Calculated properties

## aluminum tantalum oxide AlTaO$_4$ [Cmc2$_1$]
r²SCAN results
computed smallest direct gap: 3.714 eV

## SnCd$_5$Se$_4$Te$_2$ [Pmm2]
r²SCAN results
formation energy: -0.33 eV per atom

## Nb$_2$Co$_2$In intermetallic [P4/mbm], -1.5% uniaxial strain parallel to [100]
r²SCAN results
volume: 15.1 Å³ per atom

## yttrium iridium boride YIr$_2$B$_2$ [Fddd]
HISS+SOC results
density of states within about 0.2 eV of the Fermi level: 0.303 states/eV per atom

## indium gallium aluminum arsenide InGaAlAs$_3$ [P3m1]
SCAN results
volume: 24.5 Å³ per atom

## Zn$_3$CdSe$_2$Te$_2$ [R3m]
HSE results
formation energy: -0.71 eV per atom

## LiLuRhSb [F-43m]
r²SCAN results
formation energy: -0.91 eV per atom

## thallium lead bromide Tl$_2$PbBr$_4$ [C2/m]
HSE results
computed smallest direct gap: 2.982 eV

## GaIn$_3$As$_3$P [P4/mmm]
PBEsol+D3(BJ) results
density of states within about 0.2 eV of the Fermi level: 0.553 states/eV per atom

## indium nickel fluoride InNiF$_3$ [Pm-3m]
mBJ results
mean electron effective mass: 0.69 electron masses

## calcium copper silicide CaCu$_3$Si$_2$ [P6/mmm]
r²SCAN results
lattice constant a: 5.277 Å
lattice constant c: 3.741 Å
density: 5.281 g/cm³
mean distance to the nearest neighbour: 2.518 Å
shortest distance from Cu to another atom: 2.412 Å

## Au$_4$In$_3$Sn$_3$ intermetallic [P2/c]
GGA-PBEsol results
density of states within about 0.4 eV of the Fermi level: 0.396 states/eV per atom

## lanthanum ruthenium silicide LaRu$_2$Si [Cmcm]
optPBE-vdW results
density of states within about 0.2 eV of the Fermi level: 0.648 states/eV per atom

## Mg$_2$Sn$_5$Se$_3$Te$_4$ [Imm2]
PET-OMAD-S (machine-learned potential) results
lowest optical phonon at the zone centre (negative if imaginary): -95.34 cm⁻¹

## AgCuZn4 [C2/m], -3% biaxial strain in the (100) plane
r²SCAN results
remark: doubtful
energy relative to the unstrained cell: 8.784 meV/atom

## Pd$_2$Cu$_2$Sn intermetallic [C2/m]
GGA-PBEsol results
density of states within about 0.2 eV of the Fermi level: 0.390 states/eV per atom
shear modulus (Hill average): 34.66 GPa
Young's modulus (Hill average): 96.91 GPa
Poisson's ratio (Hill average): 0.398
longitudinal speed of sound in a polycrystal: 4.413 km/s
transverse speed of sound in a polycrystal: 1.816 km/s

## magnesium lead tin telluride MgPbSnTe$_3$ [P3m1], +1.5% uniaxial strain parallel to [0001]
HSE results
volume: 31.1 Å³ per atom

## MoRh$_8$ intermetallic [I4/mmm], under biaxial strain of -3% in the (001) plane
r²SCAN results
lattice constant a: 7.861 Å
lattice constant c: 3.928 Å
density: 12.58 g/cm³
mean distance to the nearest neighbour: 2.589 Å
shortest distance from Mo to its first shell of neighbours: 2.597 Å
longest distance from Mo to its first shell of neighbours: 2.680 Å

## potassium manganese chloride KMn$_2$Cl$_7$ [Cmmm]
GGA-PBEsol results
remark: not the ground state
bulk modulus: 10 GPa

## Fe4Pt3Ni [Pmmm]
MACE-MPA-0 (machine-learned potential) results
bulk modulus: 199 GPa

## Sc2Ru3Co [R-3m]
GGA-PBEsol results
lowest optical phonon at the zone centre (negative if imaginary): 109.6 cm⁻¹

## tantalum gallium fluoride TaGaF$_3$ [Pm-3m]
r²SCAN results
volume: 15.0 Å³ per atom

## NaLuRhSb [P-42m]
mBEEF results
remark: doubtful: it includes the strain energy of another functional's geometry
energy relative to the F-43m order: 183.3 meV/atom

## rhodium copper germanide Rh$_2$CuGe [Fm-3m]
vdW-DF3-opt2 results
formation energy: -0.36 eV per atom

## BaZn2 [C2/c]
r²SCAN results
remark: doubtful: it includes the strain energy of another functional's geometry
formation energy: -0.18 eV per atom

## CCl$_3$F$_3$Sn [C2/m]
r2SCAN+rVV10+SOC results
formation energy: -1.38 eV per atom

## Mn2Ni2PdCu [I4/mmm], I4/mmm order with 67% unlike pairs
r²SCAN results
volume: 12.8 Å³ per atom

## Cd$_2$SeTe [P3m1], under biaxial strain of +1% in the (11-20) plane
bond-order (force field) results
volume: 31.0 Å³ per atom

## calcium manganese selenide Ca$_2$MnSe$_3$ [Cmcm], AFM, alternating (001) planes
r²SCAN results
net magnetic moment: 0.00 μB per atom

## Mg$_2$SiO$_4$ [P-3m1], under biaxial strain of -1.6% in the (0001) plane
rMS-RPBEl results
volume: 10.6 Å³ per atom
experiment: unstrained Mg2SiO4 (Pnma): volume 10.34 Å³/atom (296 K, diffraction)

## WCo$_3$ intermetallic [Pm-3n]
r²SCAN results
elastic constant C44: 71.94 GPa
largest spin moment on one atom: 1.165 μB
Poisson's ratio (Hill average): 0.360
longitudinal speed of sound in a polycrystal: 5.444 km/s
transverse speed of sound in a polycrystal: 2.546 km/s
elastic Debye temperature: 374.4 K

## C$_3$H$_5$P$_3$O$_8$ [Cmc2$_1$]
r2SCAN+D3(BJ) results
hole mass (harmonic mean over directions): 2.625 m_e